Simulation summary

pseudo-hollandite Cr$_{5}$Se$_{8}$Tl
functional: SCAN
volume per atom: 21.5 Å³ per atom
experiment: volume = 20.76 Å³/atom (diffraction)